DFT results

According to PBEsol, rock-salt OZn in Fm-3m ([001] axis strained uniaxially by -0.75%) (remark: without LO-TO splitting) has a highest Γ-point phonon frequency of 263 1/cm. In experiments on OZn (P63mc), the highest zone-centre phonon is 552 cm⁻¹ (the silent B1 mode, at 10 K, by inelastic neutron scattering, on a single crystal). According to PET-OMat-S (machine-learned potential), GaIn2P3Y6 in C2/m (biaxially strained by -0.5% in the (010) plane) (remark: without LO-TO splitting) has a highest Γ-point phonon frequency of 308 1/cm. According to PBEsol, Al2InP3 in I-4m2 (remark: without LO-TO splitting) has a highest Γ-point phonon frequency of 428 1/cm. According to r2SCAN, HfMo3Nb2 in Cmmm (remark: without LO-TO splitting) has a highest Γ-point phonon frequency of 231 1/cm. At the PBEsol level, Al5As4Bi3In2 in R3m ([1-100] axis strained uniaxially by -0.8%) (remark: without LO-TO splitting) shows a highest Γ-point phonon frequency of 350 1/cm. At the HSE06+D3 level, Br2H5N in Imm2 (2 GPa) (remark: without LO-TO splitting) shows a highest Γ-point phonon frequency of 3298 1/cm. According to r2SCAN, CdP2Si in Pna2_1 (in the unit cell of ZnSiP2) (remark: without LO-TO splitting) has a highest Γ-point phonon frequency of 576 1/cm. According to r2SCAN, Cd4HgS3Te2 in R3m (remark: without LO-TO splitting) has a highest Γ-point phonon frequency of 284 1/cm. According to PET-OMat-S+D3(BJ) (machine-learned potential), As2O3 in Pnma (remark: without LO-TO splitting) has a highest Γ-point phonon frequency of 673 1/cm. In the lab, As2O3 (P21/c) shows a highest zone-centre phonon of 814 cm⁻¹ (Raman). According to EAM (force field), MgTi5 in P-6m2 (15 GPa) (remark: without LO-TO splitting) has a highest Γ-point phonon frequency of 390 1/cm. According to HSE06, ZrMoZn6 in P4/mmm (remark: without LO-TO splitting) has a highest Γ-point phonon frequency of 220 1/cm. At the PET-OMat-S (machine-learned potential) level, kesterite CdCu2GeS4 (remark: without LO-TO splitting) shows a highest Γ-point phonon frequency of 333 1/cm. As measured, CdCu2GeS4 (Pmn21) has a highest zone-centre phonon of 388 cm⁻¹ (powder, 295 K, micro-Raman). According to PET-OMAD-S (machine-learned potential), AlAs2In3Sb2 in P3m1 ([0001] axis strained uniaxially by +2%) (remark: without LO-TO splitting) has a highest Γ-point phonon frequency of 324 1/cm. According to r2SCAN, Ge2NiY in Amm2 (remark: without LO-TO splitting) has a highest Γ-point phonon frequency of 347 1/cm. According to PBEsol, Ga4In2PSb5 in P3m1 (biaxially strained by -1.2% in the (11-20) plane) (remark: without LO-TO splitting) has a highest Γ-point phonon frequency of 339 1/cm. At the SevenNet-l3i5 (machine-learned potential) level, AlNb2Ru3 in Cmmm (remark: doubtful: it relaxed to a cell whose proportions differ from the given one's by over 8%; without LO-TO splitting) shows a highest Γ-point phonon frequency of 285 1/cm. At the PET-OMAD-S (machine-learned potential) level, NbO4Sc in C2/m (remark: without LO-TO splitting) shows a highest Γ-point phonon frequency of 841 1/cm. At the PBEsol level, ilmenite NiO3Ti ([1-100] axis strained uniaxially by +4.5%) (remark: not the ground state; without LO-TO splitting) shows a highest Γ-point phonon frequency of 649 1/cm. Measurements on unstrained NiO3Ti (R-3) find a highest zone-centre phonon of 705 cm⁻¹ (powder, Raman spectroscopy). At the PBEsol level, AlF5KRb in Pmmm ([010]–[100] shear strain: +1.5%) (remark: without LO-TO splitting) shows a highest Γ-point phonon frequency of 620 1/cm. At the LDA level, K2H2S in C2/c (remark: without LO-TO splitting) shows a highest Γ-point phonon frequency of 4013 1/cm. According to MACE-MPA-0+D3(BJ) (machine-learned potential), AcLuNa2Te4 in P2/m (remark: without LO-TO splitting) has a highest Γ-point phonon frequency of 183 1/cm. According to HISS+SOC, rock-salt GaTe in Fm-3m ([111] axis strained uniaxially by -2%) (remark: without LO-TO splitting) has a highest Γ-point phonon frequency of 69 1/cm. In the lab, unstrained GaTe (monoclinic layered, C2/m) shows a highest zone-centre phonon of 280 cm⁻¹ (300 K, Raman spectroscopy). According to PBEsol, FeRh3Al2 in P4/mmm (-1.5% uniaxial strain along [100]) (remark: without LO-TO splitting) has a highest Γ-point phonon frequency of 385 1/cm. At the SevenNet-l3i5 (machine-learned potential) level, Co2GaMg3 in P4/mmm (remark: without LO-TO splitting) shows a highest Γ-point phonon frequency of 321 1/cm. At the SOGGA level, CdHg4Se2Te3 in Imm2 (remark: without LO-TO splitting) shows a highest Γ-point phonon frequency of 175 1/cm. At the MACE-MPA-0 (machine-learned potential) level, AlLaSn in P4/nmm (remark: without LO-TO splitting) shows a highest Γ-point phonon frequency of 229 1/cm. At the HSE06+D3 level, Hf2S4Se2Sn in P-3m1 ([0001]–[1-100] shear strain: +5.4%) (remark: without LO-TO splitting) shows a highest Γ-point phonon frequency of 328 1/cm. At the vdW-DF2 level, B2CaGeO6 in R-3 (remark: without LO-TO splitting) shows a highest Γ-point phonon frequency of 1137 1/cm. At the PET-OMAD-S (machine-learned potential) level, Al2GaMoSc2 in C2/m ([010]–[100] shear strain: +1.8%) (remark: without LO-TO splitting) shows a highest Γ-point phonon frequency of 422 1/cm. At the r2SCAN level, Cu2Ni5Pd in I4/mmm (remark: without LO-TO splitting) shows a highest Γ-point phonon frequency of 306 1/cm. At the PET-OMAD-S (machine-learned potential) level, Rb2H2S in I4/mmm (remark: without LO-TO splitting) shows a highest Γ-point phonon frequency of 4039 1/cm. According to PET-OMat-S (machine-learned potential), LaO6Sc3 in R-3 (remark: without LO-TO splitting) has a highest Γ-point phonon frequency of 599 1/cm.